crystal & space group & case & theory & remark & result & experiment \\
\hline
SrPtP$_2$ & P2/m & - & HISS & without LO-TO splitting & maximum zone-center phonon frequency (no LO-TO splitting) 446 1/cm & - \\
NaPbH & P2$_1$/m & - & DFT-r2SCAN & without LO-TO splitting & maximum zone-center phonon frequency (no LO-TO splitting) 1223 1/cm & - \\
Ta$_3$Mo & Immm & in the Zr$_3$Mo lattice & DFT-HSE06 & - & electronic DOS in a window of about ±0.2 eV centered on the Fermi energy 0.833 states/eV per atom; Fermi-surface average of v$_F$ 4.388 10⁵ m/s & - \\
Cd$_3$Hg$_2$S$_5$ & I-4m2 & - & DFT-r2SCAN & without LO-TO splitting & maximum zone-center phonon frequency (no LO-TO splitting) 286 1/cm & - \\
ScLaPt$_2$Al$_2$ & P-3m1 & - & DFT-r2SCAN & - & cell length a 4.452 Å; unit-cell edge length c 7.090 Å; ρ$_{calc}$ 8.570 g/cm^3; average nearest-neighbor distance 2.753 Å; shortest La–X distance (X in the first shell) 3.338 Å; longest center-to-vertex distance in the La coordination polyhedron 3.545 Å & - \\
AuSn & P2$_1$/m & - & DFT-HSE06 & - & average volume per atom 22.0 A^3/atom & AuSn (P63/mmc): volume = 22.35 Å³/atom (diffraction) \\
LiHfIrSi & F-43m & - & PET-MAD-S 1.6+D3(BJ) (machine-learned potential) & - & isotropic shear modulus μ (Hill approximation) 73.32 GPa; isotropic Young's modulus in the Voigt–Reuss–Hill (VRH) scheme 191.4 GPa; stiffness matrix element C11 225.4 GPa; stiffness matrix element C12 133.4 GPa; stiffness matrix element C44 100.3 GPa; Poisson's ratio (Voigt–Reuss–Hill average) 0.306 & - \\
Ga$_2$Al$_2$PAs$_3$ & Pmm2 & - & DFT-PBEsol & - & average volume per atom 22.1 A^3/atom & - \\
In$_2$CO & R-3m & - & DFT-PBEsol & - & electronic DOS in a window of about ±0.2 eV centered on the Fermi energy 0.128 states/eV per atom & - \\
CdHg2Zn2Se5 & R3m & - & DFT-PBEsol & - & stiffness matrix element C44 15.83 GPa; Poisson's ratio (Voigt–Reuss–Hill average) 0.354; polycrystalline longitudinal elastic wave velocity v$_l$ 3.452 km s⁻¹; v$_t$ (polycrystal) 1.642 km s⁻¹; θ$_D$ from elastic constants 185.6 K & - \\
Mg$_2$AsP$_7$ & P1 & - & BEEF-vdW & - & hole effective mass (harmonic mean over directions) 0.386 m_e; isotropic shear modulus μ (Hill approximation) 36.77 GPa; isotropic Young's modulus in the Voigt–Reuss–Hill (VRH) scheme 90.63 GPa; Γ-point frequency of the computational cell's topmost phonon branch 464.4 1/cm; enthalpy of mixing ΔH$_{mix}$ from the P21/c end members MgP$_4$ and MgAs$_4$ 14.88 meV per atom; Poisson's ratio (Voigt–Reuss–Hill average) 0.232 & - \\
wurtzite SiGe & - & P = 1.5 GPa & DFT (LDA) & - & computed lowest direct band-gap energy E$_{dir}$ 0.459 eV & - \\
beta-cristobalite silica & I-42d & +1.6% isotropic strain within the (001) plane & r2SCANh & - & computed bandgap 7.33 eV & unstrained SiO2 (phase not stated): band gap = 9.0 eV (300 K) \\
TiVN2 & C2/m & - & DFT-HSE06 & - & computed bandgap 0.00 eV & - \\
Na4Ni5Pd & Cm & - & HISS & - & computed bandgap 0.00 eV & - \\
Na$_2$ScGaS$_4$ & I-4 & - & GW (G₀W₀@PBEsol) & - & computed bandgap 4.64 eV & - \\